Simulation summary

Crystal & Space group & Case & Theory & Mean atomic volume [Å^3/atom] & measured \\
\hline
Ac2N2O2Ti & Imm2, No. 44 & - & r²SCANh & 15 & - \\
Be3MnO5 & P31m & - & r²SCAN+U & 8 & - \\
Mo7U & Im-3m, No. 229 & - & PBE & 17 & - \\
CuNbBr5Cl & P1 & - & r²SCAN+D4 & 28 & - \\
Li2BeC & P4/nmm & - & r2SCAN & 7 & - \\
AgI2O6 & P21/c, No. 14 & - & r²SCAN+rVV10 & 17 & - \\
AuCl5Li4 & C2/m, No. 12 & - & r²SCANh & 18 & - \\
Cs2Li2ZrSe4 & C222 & - & r²SCAN+rVV10 & 31 & - \\
YCd2 & I4/mmm & - & r2SCAN & 24 & YCd2 (P-3m1): volume 24.09 Å³/atom (diffraction) \\
TiGeSb & P4/nmm & - & PBE & 19 & volume 18.76 Å³/atom (295 K, diffraction) \\
Ba2OTe & C2/c, No. 15 & - & HSE06 & 35 & Ba2OTe (P4/nmm): volume 31.49 Å³/atom (200 K, diffraction) \\
AuTe2Tl & P4/mbm, No. 127 & - & r2SCAN & 33 & - \\
Ba2S3SiTe & P21/m, No. 11 & - & HSEsol & 29 & - \\
AsCeTe & Pnma, No. 62 & - & r2SCAN & 28 & - \\
As2CsLiMn2 & P4/nmm, No. 129 & - & r²SCAN+rVV10 & 23 & - \\
K2PbP4O12 & I4/mcm & no spin & r2SCAN & 14 & - \\